CsRbLi4Cl6 (C2/m), -0.5% biaxial strain in the (001) plane
functional: DFT (PBE)
average volume per atom: 24 Å³/atom

HfTiV₂N₄ (P2/m)
functional: MACE-MPA-0 (machine-learned potential)
ΔE_f: -1.4 eV/atom

1T-CrSe₂, -1.5% biaxial strain in the (0001) plane
functional: rev-vdW-DF2
length of lattice vector a: 3.434 Å
unit cell dimension c: 5.729 Å
density: 5.959 g/cm^3
mean nearest-neighbor separation: 2.470 Å
smallest first-neighbour distance of selenium: 2.470 Å
distance from selenium to the furthest atom in its first coordination sphere: 2.470 Å
experiment: unstrained CrSe2 (octahedral coordination, P-3m1): a = 3.399, c = 5.915 Å

AlBNAs (R3m)
functional: HSE06@PBE
theoretical smallest direct gap: 1.397 eV

RuO₂ (I4₁/amd)
functional: GFN1-xTB (tight binding)
average volume per atom: 12 Å³/atom
experiment: RuO2 (P42/mnm): volume 10.45 Å³/atom (diffraction)

LaNi2SnPb (I4mm)
functional: DFT-LDA
DOS within ~0.2 eV of E_F: 0.819 states/eV per atom

GaSb (Pmmn)
functional: r2SCAN meta-GGA
remark: doubtful: it includes the strain energy of another functional's geometry
ΔE_f: 0.1 eV/atom
experiment: GaSb (cubic, F-43m): formation enthalpy -42 kJ/mol

tetragonal CsPb₂Cl₅ (I4/mcm)
functional: PBE0
theoretical smallest direct gap: 5.700 eV

Ti₂V₂Si₃Pd (Pmmm)
functional: r2SCAN meta-GGA
density: 5.877 g/cm^3
mean nearest-neighbor separation: 2.555 Å
length of lattice vector a: 3.488 Å
b-axis length: 4.058 Å
unit cell dimension c: 7.751 Å
average distance from the Pd site to its 12 nearest neighbors: 2.756 Å

CoPt₃AgCd₃ (P4mm)
functional: PET-OMat-S (machine-learned potential)
average volume per atom: 17 Å³/atom

ScAl3N4 (P3m1)
functional: DFT (PBEsol)
minimum optical phonon frequency ω_min at the Γ point (imaginary modes negative): 119.6 cm⁻¹
mean electronic dielectric constant ε_∞: 5.326
directionally averaged long-wavelength refractive index: 2.308
birefringence Δn (n_e − n_o): -0.004

B2 RuNb
functional: r2SCAN+rVV10
remark: doubtful: the cell is unstable against strain in DFT
C11: 136.8 GPa
C12: 313.8 GPa
C44: 72.86 GPa

Ca₃BiTaO₇ (I4mm), at 0.5 GPa
functional: PBE+D3(BJ)
theoretical bandgap energy: 0.0 eV

monoclinic NaOH
functional: HSE06 hybrid DFT
theoretical bandgap energy: 4.8 eV

Ga2PAs (Cm), -0.8% uniaxial strain along [001]
functional: GFN1-xTB (tight binding)
average volume per atom: 23 Å³/atom

Ba₂BiTaS₆ (Fm3̄m)
functional: DFT (PBEsol)
remark: without LO-TO splitting
ω_max(Γ): 446 cm⁻¹

LiMg₇ (P6̄m2), +0.5% biaxial strain in the (0001) plane
functional: CHGNet 0.3.0 (machine-learned potential)
minimum optical phonon frequency ω_min at the Γ point (imaginary modes negative): 72.19 cm⁻¹

BAs (F4̄3m), on the lattice of BP
functional: r2SCAN meta-GGA
conduction-band effective mass: 0.28 m₀

MgCl₂ (P4₂/mnm), -2% biaxial strain in the (001) plane
functional: PBE+D3
average volume per atom: 22 Å³/atom
experiment: unstrained MgCl2 (P-3m1): volume 22.68 Å³/atom (diffraction)

ordered Hf₀.₅Ti₀.₅O₂ (P4̄m2), on the lattice of HfSnO4
functional: DFT (PBEsol)
theoretical bandgap energy: 2.2 eV
experiment: Hf0.5Ti0.5O2 (orthorhombic, Pbcn): optical gap 3.42 eV (film, annealed, indirect allowed transition, XPS Hf:Ti 0.38:0.62, optical absorption)

ordered Hg₀.₅Zn₀.₅S (P3m1), +2% biaxial strain in the (11-20) plane
functional: DFT (PBE)
conduction-band effective mass: 0.07 m₀

HfPtSi (F4̄3m)
functional: PBE0
theoretical bandgap energy: 2.5 eV

L10 FePd, no spin
functional: DFT (PBEsol)
average volume per atom: 12 Å³/atom

CuRh2O4 (Fd-3m), -1.5% uniaxial strain along [110]
functional: AM05
theoretical bandgap energy: 0.0 eV